Q: What does r²SCAN give for iridium (Ir)?
A: The C$_{44}$ is 280.4 GPa, the ħω_p (directional average) is 10.79 eV, the ρ × λ (directional average) is 3.729 10⁻¹⁶ Ω m², the ν (Hill average) is 0.235, the polycrystalline longitudinal elastic wave velocity v$_l$ is 5.588 km/s and the transverse acoustic velocity v$_T$ in polycrystalline form is 3.289 km/s.
In experiments on Ir (Fm-3m), the C44 is 256 GPa (single crystal, 300 K), the Poisson's ratio is 0.26 (fcc, 298 K, annealed), the longitudinal speed of sound is 5380 m/s (fcc, 293 K) and the transverse speed of sound is 3050 m/s (fcc). In experiments on Ir (Fm-3m), the product of resistivity and mean free path is 3.8 10⁻¹⁶ Ω m² (film, 295 K, by Fuchs' model, Fuchs-Sondheimer fit of resistivity against thickness).

Q: What does LDA give for LiAu$_2$Al in Fm$\bar{3}$m?
A: The compression modulus is 124 GPa.

Q: What does r²SCAN give for Na$_4$BrF$_3$ in Pm$\bar{3}$m (remark: doubtful: it includes the strain energy of another functional's geometry)?
A: The ΔH$_f$ is -2.45 eV atom⁻¹.

Q: What does GGA-PBEsol give for beryllium (Be) in P6$_3$/mmc?
A: The c-axis ρ$_e$-ph at 300 K is 4.270 μΩ cm, the λ is 0.164 and the electronic MFP λ$_e$ (T = 300 K) is 62.72 nm.
In the lab, it shows a resistivity of 4.3 μΩ cm (hcp, along c, 293 K) and an electron–phonon coupling constant of 0.24 (recommended thermodynamic lambda).

Q: What does GGA-PBEsol give for NaCl-type calcium selenide (uniaxially strained by +2.25% along [001], zero transverse strain)?
A: The hole conductivity effective mass (directional harmonic mean) is 0.382 m0, the E$_{strain}$ is 4.178 meV per atom and the tension-positive uniaxial stress is 2.315 GPa.

Q: What does GGA-PBEsol give for ordered In$_{0.5}$Sc$_{0.5}$N in P3m1?
A: The lowest q = 0 optical phonon frequency ν$_{opt}$ (minus sign if imaginary) is 121.2 cm⁻¹, the average κ$_L$ at 300 K is 58.33 W/m·K, the κ$_{lat}$ ⊥ c at 300 K is 67.06 W/m·K, the c-axis κ$_{lat}$ at 300 K is 40.87 W/m·K and the average lattice thermal conductivity of the isotopically pure crystal at 300 K is 58.60 W/m·K.

Q: What does r²SCAN give for GaBP$_2$ in R3m?
A: The theoretical band-gap energy is 0.62 eV.

Task: estimate the WC result for antifluorite potassium hexachloroplatinate in Fm$\bar{3}$m.
Answer: V/N 25.4 A^3/atom
Experiment gives it a volume of 25.00 Å³/atom (20 K, diffraction).

Q: What does GGA-PBE give for ordered Mg$_{0.5}$Hg$_{0.5}$S in P$\bar{4}$m2?
A: The ΔH$_f$ is -0.76 eV atom⁻¹.

Q: What does PBE+D3(BJ) give for 2H-SnS2 in P-3m1?
A: The lattice parameter along the a axis is 3.668 Å, the lattice parameter c is 5.781 Å, the calculated density is 4.508 g/cm^3, the ⟨d$_{NN}$⟩ is 2.582 Å, the min. S–1NN distance is 2.582 Å and the longest S–neighbour distance in the first coordination sphere is 2.582 Å.
When it is measured, a = 3.63 Å (CdI2 type) and the density is 4.51 g/cm³ (hexagonal).

Q: What does GGA-PBEsol give for bcc vanadium (under biaxial strain of +1% in the (001) plane) (remark: doubtful)?
A: The λ is 1.593.
Experiment gives unstrained V (Im-3m) an electron–phonon coupling constant of 0.6 (empirical, from tunnelling or Tc measurements).

Task: estimate the GGA-PBEsol result for MoSiC$_2$ in P$\bar{4}$m2.
Answer: elastic-constant Debye temperature T$_D$ 484.0 K

Q: What does GGA-PBEsol give for lithium zinc phosphide (LiZnP) in F$\bar{4}$3m?
A: The lattice parameter along the a axis is 5.686 Å, the calculated density is 3.731 g/cm^3 and the ⟨d$_{NN}$⟩ is 2.462 Å.
In experiments on it, a = 5.78 Å (antifluorite type).

Task: estimate the LDA result for InBN2 in P-4m2.
Answer: ΔH$_f$ -0.32 eV atom⁻¹

Task: estimate the PET-OMat-S (machine-learned potential) result for TiGe3 in I4/mmm.
Answer: V/N 17.2 A^3/atom

Q: What does GGA-PBEsol give for zinc sulfate (ZnSO$_4$) in I$\bar{4}$ (remark: without LO-TO splitting)?
A: The highest optical phonon frequency at Γ is 1064 cm⁻¹.

Task: estimate the GGA-PBEsol result for TaHfCN in P4/mmm.
Answer: phonon-limited in-plane resistivity ρ$_{ab}$ at 300 K 15.22 μΩ cm, c-axis ρ$_e$-ph at 300 K 15.30 μΩ cm, λ 0.759 and electronic MFP λ$_e$ (T = 300 K) 4.958 nm

Task: estimate the PET-OMAD-S (machine-learned potential) result for ordered In$_{0.75}$Al$_{0.25}$Sb in P$\bar{4}$3m (remark: without LO-TO splitting).
Answer: highest optical phonon frequency at Γ 285 cm⁻¹

Q: What does EAM (force field) give for gamma titanium aluminide (+3% biaxial (001) strain at constant perpendicular cell length)?
A: The lowest q = 0 optical phonon frequency ν$_{opt}$ (minus sign if imaginary) is 229.5 cm⁻¹.

Task: estimate the GGA-PBEsol result for defect chalcopyrite HgAl$_2$Se$_4$.
Answer: theoretical smallest direct gap 1.456 eV

Task: estimate the PET-OMAD-S (machine-learned potential) result for CaScGeH in P$\bar{6}$m2.
Answer: V/N 18.7 A^3/atom

Task: estimate the r²SCAN result for β-PdCu (+1% axial strain in the [110] direction) (remark: doubtful).
Answer: N(E) within ~0.2 eV of E$_F$ 0.578 states/eV per atom

Task: estimate the PET-OMat-S+D3(BJ) (machine-learned potential) result for Al$_2$GaN$_3$ in Immm.
Answer: ΔH$_f$ -1.00 eV atom⁻¹

Q: What does revPBE give for gallium phosphide (GaP) (under biaxial strain of -2.4% in the (001) plane)?
A: The hole conductivity effective mass (directional harmonic mean) is 0.227 m0.
In the lab, unstrained GaP (sphalerite, F-43m) shows a hole mass of 0.67 m_e.